Calculated properties

Within SevenNet-0 (machine-learned potential), stannite-type copper cadmium tin sulphide is found to have a volume of 21.8 Å³ per atom.

Within PBE+D3(BJ), trigonal In3GaSe3S in P3m1 (+1% biaxial strain in the (0001) plane, other dimensions held) is found to have a mean distance to the nearest neighbour of 2.596 Å, a shortest distance from In to its first shell of neighbours of 2.559 Å and a longest distance from In to its first shell of neighbours of 2.803 Å.

trigonal hafnium tin sulfide (HfSnS4) in P3m1 was studied in PBE0, where its computed smallest direct gap equals 3.370 eV.

Within DFT (LDA), monoclinic aluminum zirconium oxide (Al2Zr2O7) in C2/m is found to have a mean electron effective mass of 1.27 electron masses.

orthorhombic Fe3Pt2Ni3 intermetallic in Pmmm (+1% biaxial strain in the (010) plane, other dimensions held) was studied in DFT-PBEsol, where its net magnetic moment equals 1.40 μB per atom.

SnGe5Si10 in P1 was studied in HSE06@PBE, where its computed band gap equals 0.97 eV.

Within rigid-ion Morse (force field), orthorhombic ordered Ge0.25Si0.75O2 in Immm (-3% uniaxial strain along [010]) is found to have an energy relative to the unstrained cell of 9.423 meV/atom and a uniaxial stress, positive in tension of -12.06 GPa.

trigonal Hg3S2Se in P3m1 (at 4 GPa) was studied in Stillinger-Weber (force field), where its lowest optical phonon at the zone centre (negative if imaginary) equals 41.91 cm⁻¹.

Within DFT-PBE, cubic Zr3TaCr2 intermetallic in Fd-3m is found to have a net magnetic moment of 0.00 μB per atom.

FePSe3 in R-3 (-3.6% biaxial strain in the (0001) plane) was studied in PBE+D3(BJ) (remark: doubtful), where its volume equals 18.5 Å³ per atom. As measured, unstrained FePSe3 (R3) has a volume of 22.43 Å³/atom (diffraction).

Within PBE0@PBE, monoclinic ordered Sn0.5Si0.5O2 in P21 (-1.5% biaxial strain in the (010) plane, other dimensions held) (remark: doubtful: the step to a band edge, which was taken from another method's bands, may not hold here) is found to have a computed band gap of 4.96 eV.

Within DFT-PBE, InNbO2 in R-3m is found to have a density of states within about 0.2 eV of the Fermi level of 0.593 states/eV per atom and a mean Fermi velocity of 4.548 10⁵ m/s.